Calculated properties

We ran HSEsol on LaY3Bi2AsTe (C2/m) (remark: doubtful: it includes the strain energy of another functional's geometry) and found that its energy of mixing from La4Bi2AsTe and Y4Bi2AsTe in the P2/m structure is 27.08 meV/atom.

When BaSr2Cu (R-3m) is calculated with SevenNet-l3i5 (machine-learned potential), the shear modulus (Hill average) is 7.41 GPa, the Young's modulus (Hill average) is 19.70 GPa, the elastic constant C11 is 29.48 GPa, the elastic constant C12 is 11.78 GPa, the elastic constant C13 is 15.40 GPa and the elastic constant C33 is 29.67 GPa.

We ran DFT (PBEsol) on a neutral Bi self-interstitial (Bi_i) in Pd3Bi2S2 (I2_13) (28-atom cell, from the pure elements) and found that its formation energy is 2.78 eV.

We ran DFT (PBEsol) on Mo at the Cu position (Mo_Cu) in delafossite copper gallium oxide (14.3% Mo) and found that its computed widest gap near the Fermi level is 0.434 eV and its computed gap between filled and empty levels is 0.000 eV. As measured, undoped CuGaO2 (R-3m) has a band gap of 2.55 eV (powder, optical absorption).

We ran DFT (r2SCAN) on S at the O position (S_O) (next to 2 Al and 1 V) in aluminum vanadate (Pnc2) (1 in 16) and found that its substitution energy is 4.12 eV.

We ran evGW0@r2SCAN on Na2ZrGe2O7 (P-1) and found that its computed widest gap near the Fermi level is 6.459 eV and its computed gap between filled and empty levels is 6.459 eV.

When fischesserite (Ag3AuSe2) is calculated with TPSS (remark: doubtful: it includes the strain energy of another functional's geometry), the formation energy is -0.04 eV/atom. Measurements on Ag3AuSe2 (I4132) find a formation enthalpy of -77 kJ/mol (at 298 K, by galvanic cell measurements).

We ran WC on Mg substituting for In in a sheet of InGaSeTe (1 in 9) (remark: doubtful) and found that its work function is 5.03 eV.

We ran r2SCAN+SOC on Hf at the Sc position (Hf_Sc) (15-fold site) in Sc2Ni12P7 (P-6) (1 in 4) and found that its density of states within about 0.4 eV of the Fermi level is 0.494 states/eV per atom.

We ran DD-RSH-CAM on LaCuW2O8 (P-1) and found that its computed widest gap near the Fermi level is 4.405 eV and its computed gap between filled and empty levels is 4.405 eV.

When Ca6ZnAl (100) (I4/mmm) (13.2 Å film) is calculated with SG4 (remark: doubtful), the density of states within about 0.2 eV of the Fermi level is 1.000 states/eV per atom.

When La2W3O12 (C2/c) is calculated with revTPSS (remark: doubtful: it includes the strain energy of another functional's geometry), the formation energy is -2.51 eV/atom. When it is measured, the formation enthalpy is -4540 kJ/mol.